DFT (r2SCAN) run on Ca2IrSi3 (space group P6/mmm, hexagonal) finished: crystal density = 4.79 g/cc, formation energy with respect to competing phases = 74 meV per atom, cohesive energy = 4.89 eV/atom, density of states at the Fermi energy = 0.43 per eV per atom
DFT (r2SCAN) run on TiFeIr2 (221) surface (space group Fm-3m, cubic) finished: workfunction = 4.18 eV
r²SCANh run on TlSr7Ag8SiO4(AsO4)7 (space group Cm, monoclinic) finished: calculated E_gap with SO coupling = 2.33 eV, crystal density = 5.63 g/cc, formation energy with respect to competing phases = 43 meV per atom
DFT (r2SCAN) run on LiGdCd10O8S4 (space group P1, triclinic) finished: volume per atom = 17.9 Å³/atom
hybrid DFT (HSE06) run on Bi2O3 (space group Pnma, orthorhombic) finished: calculated E_g^dir = 3.19 eV [experimental value: Bi2O3 (β, tetragonal, P-421c): band gap = 2.58 eV]
hybrid DFT (HSE06) run on rhombohedral LiNbO3 (space group R3c, rhombohedral) finished: calculated band gap E_g = 5.03 eV [experimental value: optical gap = 3.72 eV (single crystal, undoped)]
DFT (r2SCAN) run on RhZn (space group Pm-3m, cubic) finished: K_0 = 196 GPa
DFT (r2SCAN) run on HgBeSiO4 (100) surface (space group I-4, tetragonal) finished: ionization potential (IP) = 7.41 eV
r²SCAN+rVV10 run on NbPt7B (space group P4/mcc, tetragonal), face: (0 0 1) finished: surface energy of the most stable (001) termination = 1.25 J/m2, WF of the (001) termination with the lowest surface energy = 5.47 eV
hybrid DFT (HSE06) run on Si7C7H9 (space group C2/m) finished: calculated E_g^dir = 4.04 eV
DFT (r2SCAN) run on UZr3C4 (100) surface (space group I4132, cubic) (remark: on (100), with the saddle 0.15 eV below the gas) finished: r2SCAN E_act for surface dissociation of NH3 (gas-phase initial state) = 0.00 eV
DFT (r2SCAN) run on CeTbSe3 (space group R3c, rhombohedral), neutral terbium vacancy (remark: 4f moments left out) finished: change in net magnetic moment per vacancy = 0.18 μB
r²SCAN+rVV10 run on tetragonal LaC2 finished: volume per atom = 16.9 Å³/atom [experimental value: volume = 16.95 Å³/atom (diffraction)]
DFT (r2SCAN) run on LaCdPSe (space group P3m1) finished: optical dielectric constant calculated with r2SCAN = 8.53
DFT (r2SCAN) run on Mn2RuAg (space group P4/nmm, tetragonal) finished: volume per atom = 14.8 Å³/atom
DFT (r2SCAN) run on LiTa3Ru4 (space group I4/mmm, tetragonal) finished: volume per atom = 14.9 Å³/atom
DFT (r2SCAN) run on ordered K1.75Na0.25Sn2O3 (10-11) surface (space group R32, rhombohedral) finished: γ_surf = 0.51 J/m2
r²SCAN+rVV10 run on BaCaSi (space group Pnma) finished: calculated band gap E_g = 0.40 eV
r²SCAN+rVV10 run on orthorhombic BeSiN2 (space group Pna21) finished: volume per atom = 8.3 Å³/atom [experimental value: volume = 8.36 Å³/atom (diffraction)]
DFT (r2SCAN) run on MgIr (space group P63/mmc, hexagonal) finished: volume per atom = 16.6 Å³/atom
hybrid DFT (HSE06) run on CaBiOBr2F (space group P4/nmm, tetragonal) finished: calculated E_g^dir = 3.65 eV
r²SCANh run on Ba24RhN7F24 (space group Cm, monoclinic) finished: magnetic moment = 0.00 μB per atom
DFT (r2SCAN) run on Hg4Hf5N4 (space group R-3m, rhombohedral) finished: heat of formation = -1.04 eV/atom
DD-r²SCANH with spin-orbit coupling run on CaLu2ZrSeS5 (space group Cm) finished: calculated band gap E_g = 2.63 eV